Calculated properties

According to SCAN+rVV10, Al4Ca3Sn2 (P-62m) has a volume of 23.5 Å³/atom. At the r²SCAN+D3(BJ) level, PtS2 (P6_3mc) shows a volume of 19.2 Å³/atom. In the lab, PtS2 (P-3m1) shows a volume of 18.26 Å³/atom (diffraction). At the PET-OMAD-S (machine-learned potential) level, Co2GeLi (Fm-3m) shows a volume of 10.5 Å³/atom. Experimentally, it has a volume of 11.41 Å³/atom (diffraction). At the optB88-vdW level, AlGaIn2P4 (P3m1) (P = 8 GPa) shows a volume of 21.6 Å³/atom. According to r2SCAN, BaSrGe (F-43m) has a volume of 40.5 Å³/atom. According to SOGGA, F6PbZn (R-3) (+3% strain applied along the [1-100] axis) has a volume of 14.4 Å³/atom. In the lab, unstrained F6PbZn (R-3) shows a volume of 13.86 Å³/atom (diffraction). According to PET-OMat-S (machine-learned potential), C3Ge2Si3 (Pm) has a volume of 13.3 Å³/atom. At the HSE06 level, C3HfNbTa (Imm2) (-1% strain applied along the [100] axis) shows a volume of 11.4 Å³/atom.